## Ba2Cu2BiAs (P-6m2)
r2SCAN meta-GGA results
volume: 28.0 Å³/atom

## Pt2SnSi2 (P63/mmc)
DFT (PBEsol) results
volume: 17.5 Å³/atom

## Nb5Se4 (I4/m)
SevenNet-l3i5 (machine-learned potential) results
volume: 19.2 Å³/atom

## Hg2SnS2Te (I4/mmm)
r2SCAN meta-GGA results
volume: 25.1 Å³/atom

## Na3BrI2 (Cm), Cm order with 50% unlike pairs
DFT (PBEsol) results
volume: 40.5 Å³/atom

## α-NiMoO4, +1.6% equibiaxial strain in (001)
r2SCAN+rVV10 results
volume: 12.2 Å³/atom

## FePtP6 (C2/m)
DFT (PBEsol) results
volume: 15.2 Å³/atom

## La3Ni2Sn7 (Cmmm), -2.4% [010] uniaxial strain
r2SCAN meta-GGA results
volume: 24.5 Å³/atom

## NiAs-type MgS
r2SCAN meta-GGA results
volume: 17.7 Å³/atom
measured: MgS (Fm-3m): volume 17.61 Å³/atom (diffraction)

## InH3 (R-3c), at a pressure of 10 GPa
r2SCAN meta-GGA results
volume: 9.2 Å³/atom

## InScO3 (R3m)
SevenNet-l3i5+D3(BJ) (machine-learned potential) results
volume: 13.0 Å³/atom

## GaAl2PAs2 (Imm2), -3% equibiaxial strain in (100)
GFN1-xTB (tight binding) results
volume: 21.3 Å³/atom